Computed values

| compound | symmetry | system | experiment | method | calculated energy band gap [eV] |
|---|---|---|---|---|---|
| orthorhombic SnCd2MgO4 | Amm2, orthorhombic | uniaxial strain ∥ [010]: +2%, transverse dimensions constant | - | HSE06@PBE | 1.30 |
| kyanite (Al2SiO5) | - | at 4.5 GPa | Al2SiO5 (kyanite, P-1) at ambient pressure: band gap 9.4 eV (300 K, normal-incidence specular reflectance) | HSEsol | 7.86 |
| WMoS4 | P-6m2 | -2.4% biaxial strain in the (0001) plane | unstrained WMoS4 (alloy, P63/mmc): band gap 1.4 eV (photoluminescence at ambient conditions) | PBE+D3(BJ) | 0.87 |
| cubic La3BePS4 | P-43m, cubic | - | - | GW (G0W0 from PBE) | 2.30 |
| cubic strontium chloride | - | - | band gap 7.5 eV (Cl K and L2) | HSE06@PBE | 6.47 |
| tetragonal CdPbCs2Cl6 | P4/mmm, tetragonal | ε_biax = +1% in the (001) plane, all other strains zero | - | HSE06@PBE | 2.05 |
| tetragonal ordered Hf0.5Zr0.5CO4 | I-4m2, tetragonal | at 1.5 GPa | - | PW91 | 4.36 |
| cubic ordered Al0.75Ga0.25Sb | P-43m, cubic | biaxial ε_∥ = +1%, (001) plane | - | GGA-PBE | 0.30 |
| Ga5AlN6 | P3m1 | -2.4% biaxial strain in the (10-10) plane | - | GGA-PBE | 2.11 |
| wurtzite cadmium selenide | - | - | band gap 1.7 eV (bulk) | HSE | 1.23 |
| monoclinic ordered Hf0.5Zr0.25Ti0.25Si | Pm, monoclinic | biaxial ε_∥ = +4.5%, (001) plane | - | r²SCAN | 0.00 |
| InGa3Al2N6 | Pm | - | - | HSE06@PBE | 2.67 |